First-principles data

Calculations on Ga1 In1 S3 (space group No. 9) with r2SCAN yield a strong-absorption onset (α = 10 μm⁻¹) of 3.385 eV, a reflectance at 589 nm of 19.87 %, a real part of the complex refractive index at 589 nm of 2.607, an extinction coefficient at 589 nm of 0.055, a real part of the complex refractive index at 193 nm of 2.432 and an extinction coefficient at 193 nm of 1.697.

Calculations on Ca2MgV2O8 (space group R-3m) with HLE17 yield a strong-absorption onset (α = 10 μm⁻¹) of 3.729 eV, a reflectance at 589 nm of 13.85 %, a real part of the complex refractive index at 589 nm of 2.185, an extinction coefficient at 589 nm of 0.000, a real part of the complex refractive index at 193 nm of 1.923 and an extinction coefficient at 193 nm of 1.066.

Calculations on Ag2 Ga1 In1 Mg4 S8 (space group No. 38) with mBJ yield a strong-absorption onset (α = 10 μm⁻¹) of 3.856 eV, a reflectance at 589 nm of 13.25 %, a real part of the complex refractive index at 589 nm of 2.145, an extinction coefficient at 589 nm of 0.000, a real part of the complex refractive index at 193 nm of 2.439 and an extinction coefficient at 193 nm of 0.849.

Calculations on Al1 Pt2 Sb1 Ti2 (space group No. 122) with HSE06 yield a strong-absorption onset (α = 10 μm⁻¹) of 2.104 eV, a reflectance at 589 nm of 46.67 %, a real part of the complex refractive index at 589 nm of 5.269, an extinction coefficient at 589 nm of 0.467, a real part of the complex refractive index at 193 nm of 2.437 and an extinction coefficient at 193 nm of 2.637.

With HSE06, we obtain for Hg2Zn8S2Te7Se (space group C2) a strong-absorption onset (α = 10 μm⁻¹) of 2.393 eV, a reflectance at 589 nm of 26.74 %, a real part of the complex refractive index at 589 nm of 3.112, an extinction coefficient at 589 nm of 0.285, a real part of the complex refractive index at 193 nm of 1.988 and an extinction coefficient at 193 nm of 2.223.

Calculations on Cd4 S3 Se1 (space group No. 8) with evGW0@r2SCAN yield a strong-absorption onset (α = 10 μm⁻¹) of 3.332 eV, a reflectance at 589 nm of 19.49 %, a real part of the complex refractive index at 589 nm of 2.570, an extinction coefficient at 589 nm of 0.151, a real part of the complex refractive index at 193 nm of 2.729 and an extinction coefficient at 193 nm of 1.521. As measured, CdSe0.25S0.75 (alloy, P63mc) has a refractive index of 2.32 (film, transmission).

Calculations on Al1 K1 Se2 (space group No. 15) with SCAN yield a strong-absorption onset (α = 10 μm⁻¹) of 4.309 eV, a reflectance at 589 nm of 12.96 %, a real part of the complex refractive index at 589 nm of 2.125, an extinction coefficient at 589 nm of 0.000, a real part of the complex refractive index at 193 nm of 2.509 and an extinction coefficient at 193 nm of 1.603.

Calculations on In2AlGaO6 (space group Cm) with TASK yield a strong-absorption onset (α = 10 μm⁻¹) of 5.109 eV, a reflectance at 589 nm of 7.509 %, a real part of the complex refractive index at 589 nm of 1.755, an extinction coefficient at 589 nm of 0.000, a real part of the complex refractive index at 193 nm of 1.912 and an extinction coefficient at 193 nm of 0.293.

With r2SCAN, we obtain for β-cristobalite-type GeO2 (space group No. 122) a strong-absorption onset (α = 10 μm⁻¹) of 5.226 eV, a reflectance at 589 nm of 6.167 %, a real part of the complex refractive index at 589 nm of 1.661 and an extinction coefficient at 589 nm of 0.000. In the lab, GeO2 (quartz, P3121) shows a refractive index of 1.735.

With r2SCAN, we obtain for O2 Sr1 (space group No. 62) a strong-absorption onset (α = 10 μm⁻¹) of 6.568 eV, a reflectance at 589 nm of 6.917 %, a real part of the complex refractive index at 589 nm of 1.714, an extinction coefficient at 589 nm of 0.000, a real part of the complex refractive index at 193 nm of 1.943 and an extinction coefficient at 193 nm of 0.133.

Calculations on Al2 Ga2 S2 Se1 Te1 (space group No. 8) with PBE0 yield a strong-absorption onset (α = 10 μm⁻¹) of 3.958 eV, a reflectance at 589 nm of 19.53 %, a real part of the complex refractive index at 589 nm of 2.583, an extinction coefficient at 589 nm of 0.000, a real part of the complex refractive index at 193 nm of 2.986 and an extinction coefficient at 193 nm of 2.189.

Calculations on Ag6 As1 O8 P1 (space group No. 146) with HLE16 yield a strong-absorption onset (α = 10 μm⁻¹) of 4.304 eV, a reflectance at 589 nm of 8.068 %, a real part of the complex refractive index at 589 nm of 1.793, an extinction coefficient at 589 nm of 0.001, a real part of the complex refractive index at 193 nm of 1.881 and an extinction coefficient at 193 nm of 0.405.

Calculations on Ba1 Bi1 Cu1 S3 (space group No. 63) with optPBE-vdW yield a strong-absorption onset (α = 10 μm⁻¹) of 2.145 eV, a reflectance at 589 nm of 33.66 %, a real part of the complex refractive index at 589 nm of 3.704, an extinction coefficient at 589 nm of 0.453, a real part of the complex refractive index at 193 nm of 1.529 and an extinction coefficient at 193 nm of 1.877.

With PBEsol, we obtain for Cs2MgZnAg2S4 (space group C222) a strong-absorption onset (α = 10 μm⁻¹) of 3.113 eV, a reflectance at 589 nm of 19.85 %, a real part of the complex refractive index at 589 nm of 2.607, an extinction coefficient at 589 nm of 0.005, a real part of the complex refractive index at 193 nm of 1.856 and an extinction coefficient at 193 nm of 1.555.

Calculations on Ag2 Ga2 S1 Se3 (space group No. 5) with r2SCAN yield a strong-absorption onset (α = 10 μm⁻¹) of 2.471 eV, a reflectance at 589 nm of 25.70 %, a real part of the complex refractive index at 589 nm of 3.034, an extinction coefficient at 589 nm of 0.249, a real part of the complex refractive index at 193 nm of 2.315 and an extinction coefficient at 193 nm of 1.829.

Calculations on Zn8SeTe7 (space group Pmm2) with TASK yield a strong-absorption onset (α = 10 μm⁻¹) of 3.507 eV, a reflectance at 589 nm of 20.77 %, a real part of the complex refractive index at 589 nm of 2.675 and a real part of the complex refractive index at 193 nm of 2.094.

With ωB97X, we obtain for PbHfO3 (space group R-3c) (remark: doubtful: the step to a band edge, which was taken from another method's bands, may not hold here) a strong-absorption onset (α = 10 μm⁻¹) of 8.687 eV, a reflectance at 589 nm of 10.50 %, a real part of the complex refractive index at 589 nm of 1.959 and a real part of the complex refractive index at 193 nm of 2.177.

With HSE06, we obtain for Cd8 O16 Ti3 Zr1 (space group No. 3) a strong-absorption onset (α = 10 μm⁻¹) of 4.236 eV, a reflectance at 589 nm of 13.25 %, a real part of the complex refractive index at 589 nm of 2.145, an extinction coefficient at 589 nm of 0.000, a real part of the complex refractive index at 193 nm of 2.066 and an extinction coefficient at 193 nm of 0.976.

With HSE06, we obtain for CsNa5As2 (space group P3m1) a strong-absorption onset (α = 10 μm⁻¹) of 1.814 eV, a reflectance at 589 nm of 28.89 %, a real part of the complex refractive index at 589 nm of 3.086, an extinction coefficient at 589 nm of 0.814, a real part of the complex refractive index at 193 nm of 0.856 and an extinction coefficient at 193 nm of 1.379.

Calculations on Al1 In2 P1 Sb2 (space group No. 6) with HSE06 yield a strong-absorption onset (α = 10 μm⁻¹) of 2.067 eV, a reflectance at 589 nm of 37.58 %, a real part of the complex refractive index at 589 nm of 4.097, an extinction coefficient at 589 nm of 0.524, a real part of the complex refractive index at 193 nm of 0.969 and an extinction coefficient at 193 nm of 2.397.

Calculations on Al1 As1 Ga1 Sb1 (space group No. 1) with PBEsol yield a strong-absorption onset (α = 10 μm⁻¹) of 1.714 eV, a reflectance at 589 nm of 41.23 %, a real part of the complex refractive index at 589 nm of 4.331, an extinction coefficient at 589 nm of 1.030, a real part of the complex refractive index at 193 nm of 0.849 and an extinction coefficient at 193 nm of 2.389.

With rev-vdW-DF2, we obtain for Hf2 S3 Se3 Ti1 (space group No. 146) a strong-absorption onset (α = 10 μm⁻¹) of 1.035 eV, a reflectance at 589 nm of 37.37 %, a real part of the complex refractive index at 589 nm of 2.439, an extinction coefficient at 589 nm of 1.937, a real part of the complex refractive index at 193 nm of 1.939 and an extinction coefficient at 193 nm of 1.959.

With HSE06, we obtain for Bi1 O3 Y1 (space group No. 33) a strong-absorption onset (α = 10 μm⁻¹) of 4.507 eV, a reflectance at 589 nm of 14.86 %, a real part of the complex refractive index at 589 nm of 2.255, an extinction coefficient at 589 nm of 0.000, a real part of the complex refractive index at 193 nm of 2.467 and an extinction coefficient at 193 nm of 1.337.

With r2SCANh, we obtain for Ca4GeTe3S2 (space group P1) a strong-absorption onset (α = 10 μm⁻¹) of 3.328 eV, a reflectance at 589 nm of 22.07 %, a real part of the complex refractive index at 589 nm of 2.772, an extinction coefficient at 589 nm of 0.000, a real part of the complex refractive index at 193 nm of 1.907 and an extinction coefficient at 193 nm of 1.862.

With PBEsol, we obtain for Ir4 Li1 Na3 Sn4 Ti4 (space group No. 215) a strong-absorption onset (α = 10 μm⁻¹) of 1.514 eV, a reflectance at 589 nm of 62.17 %, a real part of the complex refractive index at 589 nm of 4.363, an extinction coefficient at 589 nm of 4.168, a real part of the complex refractive index at 193 nm of 1.722 and an extinction coefficient at 193 nm of 2.299.

Calculations on P2 Rh2 S1 Se1 (space group No. 4) with PBEsol yield a strong-absorption onset (α = 10 μm⁻¹) of 1.752 eV, a reflectance at 589 nm of 51.70 %, a real part of the complex refractive index at 589 nm of 5.471, an extinction coefficient at 589 nm of 1.853, a real part of the complex refractive index at 193 nm of 1.357 and an extinction coefficient at 193 nm of 2.100.

With HSE06, we obtain for NaTiIrSn (space group F-43m) a strong-absorption onset (α = 10 μm⁻¹) of 2.232 eV, a reflectance at 589 nm of 45.35 %, a real part of the complex refractive index at 589 nm of 5.123, an extinction coefficient at 589 nm of 0.074, a real part of the complex refractive index at 193 nm of 1.440 and an extinction coefficient at 193 nm of 2.050.

With HSE06+D3, we obtain for TeSe3O8 (space group Pm) a strong-absorption onset (α = 10 μm⁻¹) of 5.412 eV, a reflectance at 589 nm of 10.43 %, a real part of the complex refractive index at 589 nm of 1.954, an extinction coefficient at 589 nm of 0.000, a real part of the complex refractive index at 193 nm of 2.539 and an extinction coefficient at 193 nm of 0.918.

Calculations on Ge3 O8 Si1 (space group No. 81) with HSE06 yield a strong-absorption onset (α = 10 μm⁻¹) of 7.096 eV, a reflectance at 589 nm of 4.133 %, a real part of the complex refractive index at 589 nm of 1.510, an extinction coefficient at 589 nm of 0.000, a real part of the complex refractive index at 193 nm of 1.717 and an extinction coefficient at 193 nm of 0.014.

With MGGAC, we obtain for Ag1 Cd1 Li1 S4 Si1 (space group No. 82) a strong-absorption onset (α = 10 μm⁻¹) of 4.059 eV, a reflectance at 589 nm of 15.18 %, a real part of the complex refractive index at 589 nm of 2.277, an extinction coefficient at 589 nm of 0.000, a real part of the complex refractive index at 193 nm of 2.439 and an extinction coefficient at 193 nm of 1.257.

With r2SCAN, we obtain for VGe3O8 (space group Immm) a strong-absorption onset (α = 10 μm⁻¹) of 2.782 eV, a reflectance at 589 nm of 17.41 %, a real part of the complex refractive index at 589 nm of 2.432, an extinction coefficient at 589 nm of 0.011, a real part of the complex refractive index at 193 nm of 2.333 and an extinction coefficient at 193 nm of 0.773.

With HSE06, we obtain for Cu2 Ge1 Hg1 S3 Te1 (space group No. 8) a strong-absorption onset (α = 10 μm⁻¹) of 1.881 eV, a reflectance at 589 nm of 31.11 %, a real part of the complex refractive index at 589 nm of 3.405, an extinction coefficient at 589 nm of 0.606, a real part of the complex refractive index at 193 nm of 2.123 and an extinction coefficient at 193 nm of 1.726.